DFT results

With r2SCAN+rVV10, we obtain for DyPrRb2Te4 [P2/m, monoclinic] a volume of 38.0 Å³ per atom. When C4H12Cl2CuN20 (P4nc) is measured, the volume is 10.27 Å³/atom (294 K, diffraction). With r2SCAN+rVV10, we obtain for C4H12Cl2CuN20 [P4nc, tetragonal] a volume of 9.8 Å³ per atom. Experimentally, AsKO5V (Pna21) has a volume of 14.31 Å³/atom (150 K, diffraction). With r2SCAN+U, we obtain for AsKO5V [Pna2_1, orthorhombic] a volume of 14.3 Å³ per atom. Calculations on CeNaSn [P6_3/mmc, hexagonal] with r²SCAN yield a volume of 29.7 Å³ per atom. With r2SCAN+rVV10, we obtain for AsLa4Se2Te [P2/m, monoclinic] a volume of 29.9 Å³ per atom. With r²SCAN, we obtain for Ag3Ba2In4Mg [P-4m2, tetragonal] a volume of 27.5 Å³ per atom. With r²SCAN, we obtain for TaNb6Pt [Pm-3] a volume of 17.8 Å³ per atom. Calculations on C2KO6Rb2 [C2/m, monoclinic] with r²SCAN yield a volume of 16.8 Å³ per atom. Measurements on CeKS4Si (P21/m) find a volume of 25.07 Å³/atom (diffraction). With r2SCAN+rVV10, we obtain for CeKS4Si [P2_1, monoclinic] a volume of 25.2 Å³ per atom. With r2SCAN+rVV10, we obtain for S4TeZr [Pmn2_1, orthorhombic] a volume of 24.1 Å³ per atom. Calculations on IrNi2Zr5 [I4/mcm, tetragonal] with r²SCAN yield a volume of 18.7 Å³ per atom. With r²SCAN, we obtain for ordered Hf0.5Ti0.5Pd [P4/mmm, tetragonal] a volume of 16.7 Å³ per atom.